DFT results

CsKSeF6 (P312, no. 149) | r²SCAN | length of lattice vector a 6.325 angstrom | unit-cell parameter c 5.805 angstrom
copper gallium phosphide Cu4GaP10 (R3m, no. 160), lithium on the copper site (6-fold site), on 1 of 8 sublattice sites | r²SCAN | length of lattice vector a 7.104 angstrom | unit-cell parameter c 17.61 angstrom | average distance from the dopant site to its 6 nearest neighbors 2.644 angstrom | lattice volume change on a per-atom basis 1.654 %
Sr2Sn (Pnma) | r²SCAN | length of lattice vector a 8.463 angstrom | lattice parameter b 5.379 angstrom | unit-cell parameter c 10.10 angstrom | ρ_calc 4.248 g/cm^3 | average nearest-neighbor distance ⟨d_NN⟩ 3.382 angstrom | shortest interatomic distance 3.333 angstrom; vs observed: a = 8.401, b = 5.378, c = 10.078 Å (diffraction, on the paper's own axes), density = 4.29 g/cm³ (NiSiTi type, X-ray diffraction)
Sr2GeO4 (P21/c, no. 14), selenium on the oxygen site (site 1 of 4), on 1 of 16 sublattice sites | HSE | length of lattice vector a 6.083 angstrom | lattice parameter b 7.364 angstrom | unit-cell parameter c 11.63 angstrom | mean dopant–nearest-neighbour distance 2.272 angstrom | lattice volume change on a per-atom basis 6.647 %
yttrium lutetium tantalum oxide YLuTa2O8 (C2, no. 5), fluorine on the oxygen site (site 4 of 4), 12.5% F substitution | r²SCAN | length of lattice vector a 6.833 angstrom | lattice parameter b 10.90 angstrom | unit-cell parameter c 5.104 angstrom | mean dopant–nearest-neighbour distance 2.123 angstrom | lattice volume change on a per-atom basis 0.924 %
tetragonal Pt3Al (P4/mbm, no. 127) | GGA-PBEsol | length of lattice vector a 5.446 angstrom | unit-cell parameter c 7.855 angstrom; vs observed: a = 5.465, c = 7.804 Å (GaPt3 type, powder XRD with LaB6 standard)
MgCd2SSe2 (Immm, no. 71) | HSE | length of lattice vector a 3.918 angstrom | lattice parameter b 5.536 angstrom | unit-cell parameter c 11.80 angstrom | ρ_calc 5.700 g/cm^3 | average nearest-neighbor distance ⟨d_NN⟩ 2.724 angstrom | shortest interatomic distance 2.719 angstrom
RbLiTeCl6 (P312, no. 149) | r²SCAN | length of lattice vector a 6.645 angstrom | unit-cell parameter c 7.356 angstrom